crystal	symmetry	system	measured	functional	remark	result
LaYMgAl	P4mm	-	-	AM05	doubtful: it includes the strain energy of another functional's geometry	formation energy -0.2 eV/atom
AlN	Fm-3m	-3% uniaxial strain along [110]	AlN (F-43m): smallest direct gap = 5.93 eV (film, spectroscopic ellipsometry)	SCAN+rVV10	-	calculated minimum direct band gap 6.755 eV
Pt3AgIn2	P4/mmm	-	-	MS2	doubtful: it includes the strain energy of another functional's geometry	formation energy -0.3 eV/atom
Pb3Cd2S5	I4/mmm	-	-	PBEsol	-	calculated electronic band gap 0.4 eV
HgMnSeTe	P3m1	-	-	SOGGA	-	magnetic moment 1.2 μB per atom
K2AuGaF6	C2/m	-	-	PBEsol	-	cell volume per atom 19 A^3/atom
NiPt3O8	P-3m1	under biaxial strain of +1.5% in the (0001) plane	-	rev-vdW-DF2	-	directionally averaged hole effective mass (harmonic mean) 2.621 m_0; E_strain 5.989 meV per atom; average in-plane normal stress (+ tensile, − compressive) 5.740 GPa
PdNb2S6	C2/m	at p = 1 GPa	-	rVV10	-	cell volume per atom 19 A^3/atom
36H-SiC	P3m1	+6.75% shear strain between [0001] and [11-20]	unstrained SiC (4H, P63mc): hole mass = 1 m_e (300 K)	PBEsol	doubtful: the result may have an error that comes from the set-up or the analysis	directionally averaged hole effective mass (harmonic mean) 1.077 m_0
ScGaAl2N4	C2/m	-	-	SevenNet-0 (machine-learned potential)	-	wavenumber of the lowest-lying optical phonon at the Brillouin zone centre (negative if imaginary) 174.5 cm^-1
Ru4CoIr7	C2	-3.6% uniaxial strain along [010], other dimensions held	-	CHGNet 0.3.0 (machine-learned potential)	-	E_strain 29.64 meV per atom; σ (uniaxial, tension positive) -19.92 GPa
RuPd3Pt2Si3	Amm2	-	-	HSE06	-	formation energy -0.8 eV/atom
Ti4CrMoPt2	P4/mmm	-	-	HSE06	doubtful: a missing or small moment may come from starting with too little spin, or none	N(E) within ~0.2 eV of E_F 0.451 states/eV per atom
Bi4Ga4Se8TeS3	Pm	-	-	r2SCAN+D3(BJ)	doubtful: it includes the strain energy of another functional's geometry	formation energy -0.5 eV/atom
ordered Mg0.5Hg0.5S	Pmc21	-	-	HSE06	-	cell volume per atom 24 A^3/atom
NbCr3Al2C2	P3m1	under biaxial strain of -3% in the (0001) plane	-	r2SCAN	-	length of lattice vector a 2.817 Å; c-axis lattice parameter 13.23 Å; D_calc 5.969 g cm⁻³; mean nearest-neighbour (NN) spacing 2.141 Å; shortest C–neighbor distance in the first coordination shell 1.920 Å; distance from C to its farthest first-shell neighbor 2.171 Å
Ca5Bi2O2	P4/mmm	-	-	r2SCAN	-	absorption edge at α = 10 μm⁻¹ 1.860 eV; reflectance (589 nm) 28.95 %; n at 589 nm 3.186; k (589 nm) 0.644; n at 193 nm 1.332; k (193 nm) 1.615
PbSnS2	Amm2	lattice fixed to that of PbSnSe2	-	LDA	-	directionally averaged hole effective mass (harmonic mean) 0.163 m_0
tin(IV) fluoride (SnF4)	C2/c	at p = 3 GPa	-	rVV10	-	CBM effective mass 0.45 m_0
AgHg2InSe2S2	P1	-	-	PBEsol	-	cell volume per atom 26 A^3/atom
Ag4Sn	C2/m	under biaxial strain of +3.6% in the (100) plane	-	PBEsol	doubtful	E_strain 10.08 meV per atom
LaFAt2	R3m	-	-	HSE06+D3	-	cell volume per atom 33 A^3/atom
Pt2Zn4GaSi	P-6m2	-	-	r2SCAN	-	length of lattice vector a 4.197 Å; c-axis lattice parameter 8.040 Å; D_calc 10.15 g cm⁻³; mean nearest-neighbour (NN) spacing 2.528 Å
RbHg2InTe4	I222	-	-	HSE06	doubtful	directionally averaged hole effective mass (harmonic mean) 1.184 m_0
antiperovskite FeCo3N	-	+1.2% uniaxial deformation along [110]	-	rMGGAC	-	magnetic moment 1.6 μB per atom
SrBi2O4	C2/m	-2% biaxial strain in the (100) plane	SrBi2O4 (C2/m): a = 19.301, b = 4.356, c = 6.105 Å (X-ray powder diffraction, on the paper's own axes); unstrained SrBi2O4 (C2/m): density = 7.392 g/cm³ (from XRD lattice parameters)	HSE06+D3	-	length of lattice vector a 19.80 Å; unit-cell edge length b 4.227 Å; c-axis lattice parameter 6.140 Å; D_calc 7.397 g cm⁻³; mean nearest-neighbour (NN) spacing 2.120 Å; shortest Bi–neighbor distance in the first coordination shell 2.005 Å
nickel oxide (NiO)	I4/mmm	↑↑↓ spin order	-	PBEsol+U+SOC	doubtful	energy measured from the state obtained with initially parallel spins -60.23 meV per Ni atom
SmCo3B2	P6/mmm	-	saturation moment per atom = 0.02 μB	PBEsol+SOC	-	magnetic moment 0.8 μB per atom
Pb3SnS4	P4/mmm	atomic ordering with Pm-3m symmetry	-	HSE06	-	calculated electronic band gap 0.0 eV
LuLa3O	Pm-3m	-	-	MACE-MPA-0 (machine-learned potential)	-	cell volume per atom 28 A^3/atom
TiMn2Pt	P4/mmm	AFM ↑↓↑↓	-	vdW-DF-cx	-	largest on-site spin moment 2.063 μB; energy relative to the solution from a ferromagnetic initial guess 2.816 meV per Mn atom
Ba4RhP	C2/m	-	-	r2SCAN	-	cell volume per atom 48 A^3/atom